Computed values

| crystal | symmetry | system | theory | remark | result | observed |
|---|---|---|---|---|---|---|
| Al8C2S7O | Cm | -0.75% biaxial strain in the (010) plane | PBEsol | - | volume 18 Å³ per atom | - |
| HfMn₂Ga₅ | I4/mmm | nonmagnetic calculation | r2SCAN | - | density of states within about 0.4 eV of the Fermi level 1.014 states/eV per atom; energy relative to the ferromagnetic start 1202 meV per Mn atom | - |
| ScNb₂O₆ | P-1 | - | r2SCAN-L | - | density of states within about 0.4 eV of the Fermi level 0.409 states/eV per atom | - |
| CdSn₃O₄ | I4mm | P = 8 GPa | LDA | - | calculated band gap 0.3 eV | - |
| Ga₂NAs | R3m | - | PBEsol | - | volume 17 Å³ per atom | - |
| RuNi2Si4 | R-3m | - | LDA | - | formation energy -0.4 eV per atom | - |
| PdNiInSn | P4mm | [001] axis strained uniaxially by -2.4% | HSE06 | - | density of states within about 0.2 eV of the Fermi level 0.259 states/eV per atom; mean Fermi velocity 9.370 10⁵ m/s | - |
| Sn₅Te₆ | R-3m | - | vdW-DF-cx | - | volume 32 Å³ per atom | - |
| AsS₂ | C2/m | - | rev-vdW-DF2 | - | hole mass (harmonic mean over directions) 0.432 m_e | - |
| ScNaSnS₄ | Imma | - | r2SCAN | - | hole mass (harmonic mean over directions) 1.072 m_e | - |
| In5NSb4 | Cmmm | - | PET-OMAD-S (machine-learned potential) | - | volume 25 Å³ per atom | - |
| MnCrP₂ | P6₃/mmc | - | PET-OMat-S (machine-learned potential) | - | lowest optical phonon at the zone centre (negative if imaginary) 139.9 cm⁻¹ | - |
| C9H6AuClN3PS3 | P-1 | at 4 GPa | HSE06+D3 | - | density 3.023 g/cm³; mean distance to the nearest neighbour 1.338 Å; shortest distance from C to its first shell of neighbours 1.075 Å; longest distance from C to its first shell of neighbours 1.311 Å; change in volume -18.69 % | - |
| InB₃P₄ | P-4m2 | - | r2SCAN+rVV10 | doubtful: it includes the strain energy of another functional's geometry | formation energy -0.2 eV per atom | - |
| TiTaNbCo | F-43m | - | rSCAN | - | volume 15 Å³ per atom | - |
| K₅CoSeO₂ | P4/mmm | - | r2SCAN | - | volume 27 Å³ per atom | - |
| C14H8ClNO2 | P212121 | at 1.5 GPa | MACE-MPA-0+D3(BJ) (machine-learned potential) | doubtful: it relaxed to a cell whose proportions differ from the given one's by over 8% | volume 10 Å³ per atom | C14H8ClNO2 (P212121) at ambient pressure: volume 10.99 Å³/atom (294 K, diffraction) |
| CsAgBr₂I | I4/mmm | - | r2SCAN | - | volume 35 Å³ per atom | - |
| SiP₂O₇ | P6₃/m | (0001)-plane biaxial strain: -1% | PBEsol | - | mean electron effective mass 0.54 electron masses | - |
| LiIrS₂ | P-3m1 | - | MACE-MPA-0+D3(BJ) (machine-learned potential) | - | lowest optical phonon at the zone centre (negative if imaginary) 207.9 cm⁻¹ | - |
| CaHgPH | R-3m | - | MACE-MPA-0+D3(BJ) (machine-learned potential) | - | lowest optical phonon at the zone centre (negative if imaginary) 52.94 cm⁻¹ | - |
| Sn₅SSe₃Te | R3m | - | r2SCAN | - | volume 28 Å³ per atom | - |
| NaSrTiNbO6 | F-43m | - | PBEsol | doubtful | hole mass (harmonic mean over directions) 1.389 m_e | - |
| 1T-HfS₂ | P-3m1 | - | rev-vdW-DF2 | - | elastic constant C33 40.48 GPa; elastic constant C44 11.44 GPa; Poisson's ratio (Hill average) 0.213 | - |
| MnNiZn₂ | I4/mmm | P = 3 GPa | PBEsol | - | net magnetic moment 0.8 μB per atom | - |
| Ba₂La₂S₅ | Ima2 | - | BLYP | doubtful: it includes the strain energy of another functional's geometry | formation energy -2.3 eV per atom | - |
| Cs2MoI6 | P-3m1 | on the lattice of Cs2UI6 | PBEsol+U | - | calculated band gap 0.0 eV | - |
| ScNiGa | P-62m | -1.5% uniaxial strain along [1-100] | r2SCAN | doubtful | density of states within about 0.2 eV of the Fermi level 0.672 states/eV per atom; energy relative to the unstrained cell 1.238 meV/atom | - |
| YSc₂AlN₄ | Pmmm | - | PBEsol | - | elastic Debye temperature 790.3 K | - |
| Ti4B2SnPb | P2/m | - | MACE-MPA-0 (machine-learned potential) | - | shear modulus (Hill average) 49.88 GPa; Young's modulus (Hill average) 129.0 GPa; Poisson's ratio (Hill average) 0.293; longitudinal speed of sound in a polycrystal 4.996 km/s; transverse speed of sound in a polycrystal 2.704 km/s; elastic Debye temperature 353.6 K | - |
| Fe6PtPdNi2 | P4mm | -1.5% biaxial strain in the (001) plane | HSE06 | - | density of states within about 0.2 eV of the Fermi level 0.360 states/eV per atom; spin polarisation near the Fermi level -41.48 %; largest spin moment on one atom 3.337 μB | - |
| ReRu₃Co₂ | Amm2 | - | PBEsol | - | formation energy 0.0 eV per atom | - |